Simulation summary

post-perovskite MgGeO$_3$ was studied in PBEsol+U+SOC, where its theoretical widest gap near the Fermi level equals 2.959 eV and its theoretical gap between filled and empty levels equals 2.959 eV. When MgGeO3 (Pbca) is measured, the optical gap is 5.68 eV (polycrystal, 295 K, diffuse reflectance). B substituting for Ga in rock-salt GaN (Fm-3m) (1 in 27) was studied in PBEsol0, where its theoretical widest gap near the Fermi level equals 2.670 eV and its theoretical gap between filled and empty levels equals 2.670 eV. When undoped GaN (P63mc) is measured, the band gap is 3.39 eV (300 K). Nitrogen replacing oxygen (site 2 of 6) in TaNbO$_5$ (C2, #5) (10% N) was studied in HSE06 (remark: doubtful), where its theoretical widest gap near the Fermi level equals 1.559 eV. Within HSE06, In2Ga3AlAs6 (Pmm2) is found to have a theoretical widest gap near the Fermi level of 1.045 eV and a theoretical gap between filled and empty levels of 1.045 eV. Within RS-DDH, neutral antimony on the chlorine site (site 1 of 2) in K2NaSbCl6 (R3, No. 146) (30-atom simulation cell) is found to have a theoretical widest gap near the Fermi level of 3.348 eV and a theoretical gap between filled and empty levels of 3.348 eV. HgZn$_2$Te$_3$ (C2, #5) was studied in HSE06, where its theoretical widest gap near the Fermi level equals 1.157 eV and its theoretical gap between filled and empty levels equals 1.157 eV. Within M11, aluminum replacing indium in Cu$_2$InGaTe$_4$ (I-42m, #121) (1 in 4) is found to have a theoretical widest gap near the Fermi level of 4.771 eV and a theoretical gap between filled and empty levels of 4.771 eV. Experimentally, Cu2InGaTe4 (alloy, I-42d) has a band gap of 1.27 eV (film, optical absorption). Within r2SCAN0, a neutral manganese vacancy in double perovskite Sc$_2$MnNiO$_6$ (40-atom cell) (remark: not the ground state) is found to have a theoretical widest gap near the Fermi level of 1.716 eV, a theoretical gap between filled and empty levels of 1.716 eV, a net spin moment of the cell of 13 μB and a largest spin moment on one atom of 2.923 μB. Nb substituting for V in RbVN2 (Fd-3m) (25% Nb) was studied in HSE06, where its theoretical widest gap near the Fermi level equals 1.565 eV and its theoretical gap between filled and empty levels equals 1.565 eV. Within HSE06, Ca2GaGeAs (P21/m) is found to have a theoretical widest gap near the Fermi level of 0.320 eV and a theoretical gap between filled and empty levels of 0.320 eV. A neutral Zn vacancy (site 1 of 2) in CdZn3Te4 (P-4m2) (32-atom cell) was studied in SOGGA, where its theoretical widest gap near the Fermi level equals 0.968 eV and its theoretical gap between filled and empty levels equals 0.000 eV. Within DD-RSH-CAM, molybdenum replacing cadmium in zinc blende CdS (1 in 16) is found to have a theoretical widest gap near the Fermi level of 2.002 eV and a theoretical gap between filled and empty levels of 0.589 eV. Measurements on undoped CdS (sphalerite, F-43m) find a band gap of 2.42 eV (298 K). As substituting for O (site 2 of 3) in Ca3MgO4 (Pmmm) (1 in 16) was studied in HSEsol, where its theoretical widest gap near the Fermi level equals 2.140 eV, its theoretical gap between filled and empty levels equals 1.140 eV, its net spin moment of the cell equals 1 μB and its largest spin moment on one atom equals 0.476 μB. Within PBE0, ruthenium replacing silicon in Ba$_3$SiO$_5$ (I4/mcm, #140) (1 in 4) is found to have a theoretical widest gap near the Fermi level of 2.739 eV, a theoretical gap between filled and empty levels of 2.739 eV and a net spin moment of the cell of 2 μB. Neutral antisite niobium on the gallium sublattice in Ba$_2$GaNbO$_6$ (P4/mmm, #123) (40-atom cell) was studied in PBEsol, where its theoretical widest gap near the Fermi level equals 1.399 eV and its theoretical gap between filled and empty levels equals 0.000 eV. Ag$_2$ZnI$_4$ (Pmn2$_1$, #31) was studied in r2SCANh, where its theoretical widest gap near the Fermi level equals 3.232 eV and its theoretical gap between filled and empty levels equals 3.232 eV. A neutral gallium vacancy in Na$_2$Ga$_2$SSe$_3$ (C2, #5) (48-atom cell) was studied in LDA, where its theoretical widest gap near the Fermi level equals 1.306 eV and its theoretical gap between filled and empty levels equals 0.095 eV. Within r2SCAN, Ag substituting for Ca in CaLa2Se4 (P2/m) (1 in 4) is found to have a theoretical widest gap near the Fermi level of 1.795 eV and a theoretical gap between filled and empty levels of 0.000 eV. Ga substituting for Sn (site 1 of 2) in Sn2GeSi11 (Cm) (1 in 6) was studied in HSE06, where its theoretical widest gap near the Fermi level equals 0.399 eV and its theoretical gap between filled and empty levels equals 0.000 eV. Within HSE06, neutral antisite cadmium on the mercury sublattice in Cd$_2$HgSe$_3$ (P2$_1$, #4) (24-atom cell) is found to have a theoretical widest gap near the Fermi level of 1.095 eV and a theoretical gap between filled and empty levels of 1.095 eV. Silicon replacing phosphorus (site 1 of 6) in ordered In$_{0.5}$Al$_{0.5}$P (Pm, #6) (1 in 12) was studied in HSE06, where its theoretical widest gap near the Fermi level equals 1.432 eV and its theoretical gap between filled and empty levels equals 0.000 eV. Experiment gives In0.5Al0.5P (zincblende random alloy, F-43m) a smallest direct gap of 2.6 eV (film, low-temperature optical absorption). ordered Sc$_{0.75}$In$_{0.25}$N (Pm-3m, #221) was studied in WC, where its theoretical widest gap near the Fermi level equals 0.355 eV and its theoretical gap between filled and empty levels equals 0.355 eV. Within HSE06, Sn substituting for Ga in InGa2Al2P5 (I-4m2) (1 in 6) is found to have a theoretical widest gap near the Fermi level of 1.834 eV and a theoretical gap between filled and empty levels of 0.000 eV. Ag$_5$Hg$_4$P$_8$Cl$_5$ (C2/m, #12) was studied in B1WC, where its theoretical widest gap near the Fermi level equals 2.205 eV and its theoretical gap between filled and empty levels equals 2.205 eV. Within r2SCAN+rVV10, indium replacing germanium (site 1 of 5) in Sn$_2$Ge$_6$Se$_7$Te (Cm, #8) (1 in 12) is found to have a theoretical widest gap near the Fermi level of 0.541 eV and a theoretical gap between filled and empty levels of 0.000 eV. Co substituting for Al in Mg3GaAlN4 (Cc) (1 in 4) was studied in PBEsol (remark: doubtful), where its theoretical widest gap near the Fermi level equals 0.451 eV. Within HSE06, a neutral Cl interstitial in K2NaMnCl6 (I4/m) (30-atom cell) (remark: doubtful: the run may have ended in a false, metastable or unconverged electronic or spin state) is found to have a theoretical widest gap near the Fermi level of 1.829 eV, a theoretical gap between filled and empty levels of 1.587 eV and a net spin moment of the cell of 13 μB. Within vdW-DF-C09, nickel replacing zinc in ZnTa$_2$O$_6$ (P4$_2$/mnm, #136) (1 in 4) is found to have a theoretical widest gap near the Fermi level of 0.971 eV and a theoretical gap between filled and empty levels of 0.971 eV. Experimentally, undoped ZnTa2O6 (Pbcn) has a band gap of 4.36 eV. Within PBEsol, a neutral La vacancy in LaCuO3 (P21/c) (40-atom cell) (remark: doubtful) is found to have a theoretical widest gap near the Fermi level of 0.315 eV. Tin replacing arsenic in AlAs (P4$_2$/mnm, #136) (1 in 16) was studied in HSE06, where its theoretical widest gap near the Fermi level equals 1.270 eV and its theoretical gap between filled and empty levels equals 0.000 eV. When undoped AlAs (phase not stated) is measured, the band gap is 2.2 eV (at 0 or 4 K). Antimony replacing sulfur (site 1 of 3) in In$_5$Ga$_3$Se$_5$S$_3$ (P3m1, #156) (1 in 9) was studied in HISS, where its theoretical widest gap near the Fermi level equals 0.700 eV, its theoretical gap between filled and empty levels equals 0.538 eV, its net spin moment of the cell equals 1 μB and its largest spin moment on one atom equals 0.279 μB. Sb substituting for Ga in delafossite CuGaO2 (R-3m) (25% Sb) was studied in PBEsol, where its theoretical widest gap near the Fermi level equals 0.958 eV and its theoretical gap between filled and empty levels equals 0.958 eV. Experimentally, undoped CuGaO2 (R-3m) has a band gap of 2.55 eV (powder, optical absorption).